First-principles data

We ran DFT-LDA on Br4In2KNa [P2/m, #10] and found that its frequency of the highest optical mode at Γ in the computed cell is 160.7 cm^-1.
We ran PET-OMAD-S+D3(BJ) (machine-learned potential) on GeO4Sr2 [P21/m, #11] (pressure: 6 GPa) and found that its atomic volume is 13.7 Å³/atom.
We ran PET-OMat-S (machine-learned potential) on BaGa2NiRh [I-4m2, #119] (remark: without LO-TO splitting) and found that its top zone-centre optical mode is 248 cm^-1.
When AuNaO2 [C2/m, #12] is calculated with DFT (PBEsol), the frequency of the lowest Γ-point optical mode (negative values denote imaginary frequencies) is 110.9 cm^-1, the average κL at room temperature is 15.63 W m⁻¹ K⁻¹ and the Tr(κL)/3 at room temperature with zero isotopic mass variance is 15.64 W m⁻¹ K⁻¹.
We ran r2SCAN meta-GGA on InZnGaAl2 [I4mm] and found that its density is 5.301 g cm⁻³, its average nearest-neighbor distance is 2.631 angstrom, its unit-cell edge length a is 4.099 angstrom, its cell length c is 11.33 angstrom and its average In-site bond length (16 nearest neighbors) is 3.321 angstrom.
When AlSe3TeTlZn [P1, #1] ((001)-plane biaxial strain: -0.5%) is calculated with r2SCAN meta-GGA, the frequency of the lowest Γ-point optical mode (negative values denote imaginary frequencies) is 56.01 cm^-1.
When CsLiI2 [P4/nmm] (+3% uniaxial strain along [001]) is calculated with GAM, the E(ε) − E(0) is 1.917 meV/atom and the uniaxial normal stress (compression negative) is 0.520 GPa.
We ran SevenNet-0 (machine-learned potential) on Hf2TiNbN [P4/mmm] and found that its C44 is 33.81 GPa, its VRH Poisson's ratio is 0.358, its vL (polycrystal) is 4.527 km s⁻¹, its aggregate shear-wave velocity VS is 2.129 km s⁻¹ and its Debye temperature from elastic wave velocities is 275.4 K.
We ran r2SCAN meta-GGA on PbSe3Sr2 [P-3m1, #164] (remark: without LO-TO splitting) and found that its top zone-centre optical mode is 182 cm^-1.
We ran HSE06 hybrid DFT on NbTa2V [Fm-3m, #225] and found that its formation energy from the elements is 0.06 eV per atom.
We ran DFT (PBEsol) on Ir2NiSi6 [P-3m1, #164] and found that its B0 is 182 GPa.
We ran HSE06 hybrid DFT on Mo2CuRh [P4/mmm] (on the lattice of Mo2IrRh) and found that its mean density of states in a window of roughly ±0.2 eV centred on EF is 0.666 states/eV per atom and its average Fermi velocity is 4.874 10⁵ m/s.
We ran r2SCAN meta-GGA on Hf2LaNaO6 [R3, #146] (remark: without LO-TO splitting) and found that its top zone-centre optical mode is 814 cm^-1.
We ran DFT (PBEsol) on Ba2GeO6Zr [P4/mmm, #123] (remark: doubtful) and found that its directional harmonic mean hole mass ⟨1/mh*⟩⁻¹ is 1.188 m_e.
When Ge3PbSi3Sn [Pm, #6] is calculated with r²SCAN+SOC, the mean density of states in a window of roughly ±0.4 eV centred on EF is 0.063 states/eV per atom and the ΔH_mix relative to Sn2Ge3Si3 (Pm) and Pb2Ge3Si3 (Pm) is -0.351 meV/atom.
We ran r²SCAN50 on MnO6Ta2 [C2/m, #12] and found that its calculated bandgap energy is 7.50 eV.
When Al2Li3MgZn6 [R3m, #160] is calculated with DFT (PBEsol), the mean density of states in a window of roughly ±0.4 eV centred on EF is 0.241 states/eV per atom and the frequency of the highest optical mode at Γ in the computed cell is 382.1 cm^-1.
When Ga2S2Te [Cc, #9] (uniaxial strain ε = +3% along [100]) is calculated with PET-MAD-S 1.6 (machine-learned potential), the atomic volume is 26.3 Å³/atom.
When NbTe2IBr [P-1] is calculated with HSE06+D3(BJ), the atomic volume is 28.4 Å³/atom.
When IrPdSi2 [Pmn21, #31] is calculated with r2SCAN meta-GGA, the unit-cell edge length a is 3.506 angstrom, the unit-cell parameter b is 5.443 angstrom, the cell length c is 6.063 angstrom, the density is 10.19 g cm⁻³ and the average nearest-neighbor distance is 2.393 angstrom.
We ran HSE06 hybrid DFT on AsPSr3 [P3m1, #156] (remark: doubtful: it relaxed to a cell whose proportions differ from the given one's by over 8%) and found that its atomic volume is 32.7 Å³/atom.
We ran r2SCAN meta-GGA on F8Na6Sr [R-3, #148] and found that its formation energy from the elements is -3.10 eV per atom.
When Ag6Al [C2/m, #12] is calculated with GFN1-xTB (tight binding) (remark: doubtful: it relaxed to a cell whose proportions differ from the given one's by over 8%; without LO-TO splitting), the top zone-centre optical mode is 170 cm^-1.
When BaMgCu2Si2 [P-3m1] is calculated with DFT (PBEsol), the C33 is 119.3 GPa, the C44 is 40.71 GPa, the free-carrier plasma energy averaged over all directions is 4.648 eV, the bare in-plane plasma frequency ωp,ab is 5.000 eV, the bare c-axis plasma frequency ωp,c is 3.849 eV and the direction-averaged ρλ is 13.33 10⁻¹⁶ Ω m².
We ran HSE06 hybrid DFT on LaFCl2 [C2/c] and found that its calculated bandgap energy is 6.46 eV.
We ran DFT-LDA on CdInRh [Imma, #74] and found that its mean density of states in a window of roughly ±0.4 eV centred on EF is 0.349 states/eV per atom and its ΔH_mix relative to RhIn2 (I4/mcm) and RhCd2 (I4/mcm) is -48.14 meV/atom.
When Ga3Ge4InPt4 [P-43m, #215] is calculated with DFT (PBEsol), the frequency of the lowest Γ-point optical mode (negative values denote imaginary frequencies) is 68.94 cm^-1.
We ran r2SCAN meta-GGA on AlTi [Fd-3m, #227] and found that its atomic volume is 16.3 Å³/atom.
When RbNaMg2Sb2 [P4mm] is calculated with TPSS, the calculated bandgap energy is 1.07 eV.
When rocksalt GeTe is calculated with optB88-vdW, the atomic volume is 28.3 Å³/atom. As measured, GeTe (Fm-3m) has a volume of 27.27 Å³/atom (diffraction).
We ran AM05 on MoNi [P4/nmm] and found that its formation energy from the elements is 0.07 eV per atom.
When AuNSr2 [R-3m, #166] is calculated with HSE06 hybrid DFT, the electron effective mass is 0.19 m_e.